DFT results

crystal & symmetry & system & method & remark & result & measured \\
\hline
Mo & - & - & LDA+SOC & - & electronic DOS in a window of about ±0.2 eV centered on the Fermi energy 0.642 states/eV per atom; ⟨vF⟩ 7.682 10⁵ m/s; ħω_p (directional average) 8.424 eV; orientationally averaged ρλ figure of merit 6.176 10⁻¹⁶ Ω m² & plasma energy 7.2 eV (295 K, Drude fit); Mo (Im-3m): product of resistivity and mean free path 6.2 10⁻¹⁶ Ω m² (film, 295 K, by Fuchs' model, Fuchs-Sondheimer fit of resistivity against thickness) \\
InBPAs & Pm & - & PW91 & doubtful & electronic DOS in a window of about ±0.2 eV centered on the Fermi energy 0.037 states/eV per atom & - \\
CrPCl & P-6m2 & - & r2SCAN+rVV10 & - & electronic DOS in a window of about ±0.2 eV centered on the Fermi energy 0.769 states/eV per atom; spin polarization around the Fermi energy 92.05 %; highest spin moment of any atom 3.833 μ_B & - \\
Ge₄S₄Te₃Se & - & two-dimensional crystal & GGA-PBEsol & - & electronic DOS in a window of about ±0.2 eV centered on the Fermi energy 0.440 states/eV per atom & - \\
Mg2Sn2Se3Te3 & Cm & - & GGA-PBEsol & - & electronic DOS in a window of about ±0.2 eV centered on the Fermi energy 0.305 states/eV per atom & - \\
MoReS₄ & P6̄m2 & - & DFT-LDA & - & electronic DOS in a window of about ±0.2 eV centered on the Fermi energy 0.561 states/eV per atom & - \\
cubic perovskite CaMoO3 & Pm-3m & - & DFT-LDA & doubtful & electronic DOS in a window of about ±0.2 eV centered on the Fermi energy 0.340 states/eV per atom & - \\
Sn3Ge7 & R3m & +0.75% biaxial strain in the (0001) plane & GGA-PBE & - & electronic DOS in a window of about ±0.2 eV centered on the Fermi energy 0.118 states/eV per atom; ΔE vs. the undeformed cell 0.929 meV atom⁻¹; average in-plane stress (σxx + σyy)/2 (tensile > 0) 0.777 GPa & - \\
Co₂PtNiSi₄ & Pm & -1% biaxial strain in the (001) plane & GGA-PBEsol & - & electronic DOS in a window of about ±0.2 eV centered on the Fermi energy 0.248 states/eV per atom; ΔE vs. the undeformed cell 2.949 meV atom⁻¹; average in-plane stress (σxx + σyy)/2 (tensile > 0) -3.744 GPa & - \\
Pt2Ir2GeSi3 & Pm & - & PW91 & - & electronic DOS in a window of about ±0.2 eV centered on the Fermi energy 0.152 states/eV per atom & - \\
PbSiCSn & R3m & - & rVV10 & - & electronic DOS in a window of about ±0.2 eV centered on the Fermi energy 0.388 states/eV per atom; ⟨vF⟩ 7.670 10⁵ m/s & - \\
PtPdNi₂Ge₄ & Pm & - & GGA-PBEsol & - & electronic DOS in a window of about ±0.2 eV centered on the Fermi energy 0.305 states/eV per atom & - \\
fcc Fe & Fm3̄m & - & revPBE & not the ground state & electronic DOS in a window of about ±0.2 eV centered on the Fermi energy 1.575 states/eV per atom; ⟨vF⟩ 3.447 10⁵ m/s; spin polarization around the Fermi energy 28.09 %; highest spin moment of any atom 1.260 μ_B & ordered moment 0.7 μB (γ, for Fe, neutron diffraction) \\
TiSi & Cmmm & +4.5% biaxial strain in the (010) plane, other dimensions held & r²SCAN & - & electronic DOS in a window of about ±0.2 eV centered on the Fermi energy 0.523 states/eV per atom & - \\
Bi₃ZnN & Pm3̄m & on the lattice of Ir3ZnN & r²SCAN & doubtful & electronic DOS in a window of about ±0.2 eV centered on the Fermi energy 0.523 states/eV per atom & - \\
Ge & - & sheet & PBE+D3(BJ) & - & electronic DOS in a window of about ±0.2 eV centered on the Fermi energy 0.138 states/eV per atom; average in-plane Young's modulus of the sheet 52.12 N/m & - \\
RbBaInP2 & P-4m2 & - & DFT-LDA & doubtful & electronic DOS in a window of about ±0.2 eV centered on the Fermi energy 0.174 states/eV per atom & - \\
TaSn2S4Se2 & P3m1 & - & r2SCAN+rVV10 & - & electronic DOS in a window of about ±0.2 eV centered on the Fermi energy 0.247 states/eV per atom & - \\
TiW & Pm3̄m & -2.4% uniaxial strain along [111] & r²SCAN & - & electronic DOS in a window of about ±0.2 eV centered on the Fermi energy 1.594 states/eV per atom; ⟨vF⟩ 4.612 10⁵ m/s; ΔE vs. the undeformed cell 4.563 meV atom⁻¹; σ_uniaxial (tensile > 0) -3.210 GPa & - \\
TaAl2 & P6222 & - & AM05 & - & electronic DOS in a window of about ±0.2 eV centered on the Fermi energy 0.683 states/eV per atom & - \\
rutile WO₂ & - & +2.4% biaxial strain in the (001) plane, other dimensions held & GGA-PBEsol & doubtful & electronic DOS in a window of about ±0.2 eV centered on the Fermi energy 0.247 states/eV per atom; ΔE vs. the undeformed cell 29.10 meV atom⁻¹ & - \\
Nb₂CN & Pmmn & -2% uniaxial strain along [001] & r²SCAN & - & electronic DOS in a window of about ±0.2 eV centered on the Fermi energy 0.395 states/eV per atom & - \\
AgAl & R3̄m & - & AM05 & - & electronic DOS in a window of about ±0.2 eV centered on the Fermi energy 0.315 states/eV per atom; ⟨vF⟩ 10.03 10⁵ m/s & - \\
Ta6GeSi & Pm-3 & -0.5% biaxial strain in the (110) plane & r²SCAN & - & electronic DOS in a window of about ±0.2 eV centered on the Fermi energy 0.968 states/eV per atom & - \\
TiMoSi2 & Pmc21 & +2.25% biaxial strain in the (100) plane & optB88-vdW & - & electronic DOS in a window of about ±0.2 eV centered on the Fermi energy 0.824 states/eV per atom & - \\
NiPt & Pm3̄m & - & revPBE & - & electronic DOS in a window of about ±0.2 eV centered on the Fermi energy 1.610 states/eV per atom; ⟨vF⟩ 3.326 10⁵ m/s & - \\
TaTi₂VSi₄ & Pmm2 & at 8 GPa & optB88-vdW & - & electronic DOS in a window of about ±0.2 eV centered on the Fermi energy 0.569 states/eV per atom & - \\
RuRhCo₆ & Pmm2 & - & GGA-PBEsol & - & electronic DOS in a window of about ±0.2 eV centered on the Fermi energy 1.132 states/eV per atom; spin polarization around the Fermi energy -10.27 %; highest spin moment of any atom 1.636 μ_B & - \\
CuFeSe₂ & P3m1 & +1.5% biaxial strain in the (0001) plane & GGA-PBEsol & - & electronic DOS in a window of about ±0.2 eV centered on the Fermi energy 1.067 states/eV per atom; ⟨vF⟩ 1.829 10⁵ m/s; spin polarization around the Fermi energy -39.42 %; highest spin moment of any atom 3.105 μ_B & - \\
fluorite-type PtSn2 & Fm-3m & - & GGA-PBEsol & - & electronic DOS in a window of about ±0.2 eV centered on the Fermi energy 0.359 states/eV per atom; ⟨vF⟩ 8.685 10⁵ m/s; Voigt–Reuss–Hill shear modulus 27.82 GPa; isotropic Young's modulus in the Voigt–Reuss–Hill (VRH) scheme 76.18 GPa; C11 144.8 GPa; C12 73.03 GPa & - \\
Ba2BiPbO6 & C2/m & - & r²SCAN & - & electronic DOS in a window of about ±0.2 eV centered on the Fermi energy 0.093 states/eV per atom & - \\
cubic ZrO & - & - & GGA-PBE & - & electronic DOS in a window of about ±0.2 eV centered on the Fermi energy 0.489 states/eV per atom & - \\